## TiSSe, 2D slab
DFT (PBE) results
remark: doubtful
electron work function: 5.44 eV

## YSc4N5 [No. 12], (001) in-plane biaxial strain of -1%
PBE0 results
theoretical direct band gap: 2.463 eV

## ordered Hg0.5Zn0.5S [No. 186], uniaxial [11-20] strain of +2.4%
DFT (r2SCAN) results
lowest zone-centre optic mode frequency (negative when imaginary): 23.47 1/cm

## BaSr2Ti3O9 [P-3m1], +2.25% biaxial strain in the (0001) plane
SevenNet-l3i5 (machine-learned potential) results
E(ε) − E(0): 12.95 meV atom⁻¹
average in-plane stress (tensile positive): 7.160 GPa

## spinel Co3Se4
DFT (PBE) results
cell volume per atom: 17.0 Å^3/atom
lab value: Co3Se4 (C2/m): volume 16.29 Å³/atom (diffraction)

## MgCd2ZnS4 [No. 156], uniaxial [1-100] strain of +1%
DFT (PBEsol) results
directional harmonic mean hole mass ⟨1/m_h*⟩⁻¹: 0.447 mₑ
E(ε) − E(0): 0.341 meV atom⁻¹
uniaxial stress (tension positive): 0.546 GPa

## ScAlO3 [R3m]
DFT (PBEsol) results
elastic constant C13: 148.4 GPa
elastic constant C33: 306.4 GPa
elastic constant C44: 124.8 GPa
Poisson's ratio (Hill): 0.296
longitudinal sound velocity v_l (polycrystalline): 9.335 km s⁻¹
polycrystalline shear wave velocity: 5.022 km s⁻¹
lab value: ScAlO3 (Pnma): longitudinal speed of sound 9.25 km/s (polycrystal, bulk density 4.15 g/cm3); ScAlO3 (perovskite, Pnma): transverse speed of sound 5.72 km/s (isotropic aggregate value)

## Ta3VO10 [Pm], +2% uniaxial strain along [100], other dimensions held
DFT (r2SCAN) results
E(ε) − E(0): 4.003 meV atom⁻¹
uniaxial stress (tension positive): 4.819 GPa

## MgAs2O6 [No. 136]
DFT (PBE) results
m_e*: 0.27 mₑ

## ScBiFe2O6 [R3]
DFT (PBEsol) results
cell volume per atom: 10.9 Å^3/atom

## Cu
DFT (PBEsol) results
electronic density of states near the Fermi level (within about 0.2 eV): 0.296 states/eV per atom
mean carrier speed at the Fermi energy: 10.99 10⁵ m/s

## Sr3Ni2O5 [Immm]
rigid-ion Morse (force field) results
remark: doubtful: it relaxed to a cell whose proportions differ from the given one's by over 8%
shear modulus (VRH average): 46.08 GPa
E_VRH: 118.0 GPa

## Li2CuAs [No. 225], with the lattice vectors of Li2NaAs
PW91 results
lowest zone-centre optic mode frequency (negative when imaginary): -58.32 1/cm

## Pt2CoNiAl4 [No. 123]
PET-OMat-S (machine-learned potential) results
remark: without LO-TO splitting
highest Γ-point phonon frequency: 427 1/cm

## In2Ga6Se5S3 [No. 156], (0001) in-plane biaxial strain of -0.75%
PBE+D3(BJ) results
cell volume per atom: 24.1 Å^3/atom

## LiIO3 [P63], +3% uniaxial strain along [0001]
DFT (LDA) results
theoretical band gap E_g: 2.63 eV
lab value: unstrained LiIO3 (P63): band gap 4.37 eV (298 K)

## LiMg2Ga [No. 225]
PBE+D3(BJ) results
electronic density of states near the Fermi level (within about 0.2 eV): 0.256 states/eV per atom
mean carrier speed at the Fermi energy: 6.607 10⁵ m/s

## Ta2W2CN [No. 10], +1.5% uniaxial deformation along [100], cell otherwise fixed
DFT (r2SCAN) results
mean nearest-neighbor separation: 2.144 Å
shortest Ta–neighbor distance in the first coordination shell: 2.154 Å
maximum first-shell Ta–neighbour separation r_max: 2.173 Å

## C40 CrSi2
DFT (PBEsol) results
cell volume per atom: 11.7 Å^3/atom
lab value: volume 12.02 Å³/atom (diffraction)

## WSeS, 2D slab, uniaxial strain of +0.75% parallel to the shortest primitive vector
GFN1-xTB (tight binding) results
theoretical band gap E_g: 2.04 eV

## Ta2O5 [No. 139]
DFT (r2SCAN) results
cell volume per atom: 18.9 Å^3/atom
lab value: Ta2O5 (Pmmm): volume 12.73 Å³/atom (diffraction)

## rhombohedral Al4C3 [No. 166], (0001) in-plane biaxial strain of -1.5%
DFT (PBE) results
cell volume per atom: 11.4 Å^3/atom
lab value: unstrained Al4C3 (R-3m): volume 11.42 Å³/atom (diffraction)

## HfRu2MoO8 [No. 10]
DFT (PBEsol) results
heat of formation: -1.89 eV/atom

## Zn5HgSe6 [P3m1]
DFT (LDA) results
ρ_calc: 6.177 g/cm^3
mean nearest-neighbor separation: 2.419 Å
unit-cell edge length a: 3.978 Å
c-axis lattice parameter: 19.65 Å
average distance from the Se site to its 4 nearest neighbors: 2.445 Å